DFT results

We ran HSE on GdAu3O6 (space group Pmmn) and found that its computed min. direct gap is 2.85 eV, its computed energy gap including spin-orbit interaction is 2.69 eV, its theoretical density is 9.68 g cm⁻³ and its formation energy ΔEcp relative to the most competing phases is 0 meV per atom.
Experimentally, HfO2 (monoclinic, P21/c) has a smallest direct gap of 5.61 eV (powder, 300 K, diffuse reflectance). We ran HSE on HfO₂ (space group Pnma, no. 62) and found that its computed min. direct gap is 6.47 eV.
We ran HSE on Mg₂HgTe₃ (space group P6₁, no. 169) and found that its computed min. direct gap is 2.03 eV.
We ran r²SCAN on chalcopyrite CuBSe₂ (space group I4̄2d, no. 122) and found that its computed min. direct gap is 1.70 eV.
When Cs₃WPTe₃ (space group Pnma, no. 62) is calculated with r²SCAN+rVV10, the computed min. direct gap is 1.26 eV.
When BaPbHf₂Se₂S₄ (space group Pmn2₁, no. 31) is calculated with HSEsol, the computed min. direct gap is 1.65 eV, the computed energy gap including spin-orbit interaction is 1.44 eV, the theoretical density is 6.78 g cm⁻³ and the formation energy ΔEcp relative to the most competing phases is 62 meV per atom.
When CaFeTi2O6 (space group P42/nmc) is calculated with r²SCAN+U, the computed min. direct gap is 1.30 eV.
When As₂TeO₈ (space group P2₁/c, no. 14) is calculated with HSE, the computed min. direct gap is 3.44 eV.
We ran r²SCANh on Cs₃Lu₂Ge₃TaTeO₁₆ (space group Cm, no. 8) and found that its computed min. direct gap is 4.97 eV, its theoretical density is 4.59 g cm⁻³ and its formation energy ΔEcp relative to the most competing phases is 22 meV per atom.
We ran HSE on Ba2Hf2Ge3O12 (space group I41/acd) and found that its computed min. direct gap is 4.70 eV and its computed energy gap including spin-orbit interaction is 4.70 eV.
We ran HSE on AgBe₂AlO₄ (space group P3̄m1, no. 164) and found that its computed min. direct gap is 3.95 eV.
When Ir₂Si₃S (space group P2₁, no. 4) is calculated with HSEsol, the computed min. direct gap is 0.72 eV and the theoretical density is 9.22 g cm⁻³.